First-principles data

Q: What does PET-MAD-S 1.6 (machine-learned potential) give for Ni₃AgCuGa₃ (Pmm2, orthorhombic)?
A: The volume is 13.0 Å³/atom.

Experiment gives unstrained Fe2B (tetragonal CuAl2-type, I4/mcm) an ordered moment of 1.9 μB (for Fe).
Task: estimate the r2SCAN+rVV10 result for diiron boride (I4/mcm, tetragonal) (-1.2% (001) biaxial strain).
Answer: density of states within about 0.2 eV of the Fermi level 0.451 states/eV per atom, spin polarisation near the Fermi level -44.19 % and largest spin moment on one atom 2.413 μB

Task: estimate the PBEsol+DMFT result for VRe2 (Fd-3m) (on the lattice of VMn2).
Answer: theoretical band gap 0.00 eV

Task: estimate the SevenNet-l3i5 (machine-learned potential) result for Na₃Mg₄Y (P4/mmm, tetragonal).
Answer: lowest optical phonon at the zone centre (negative if imaginary) 34.66 cm⁻¹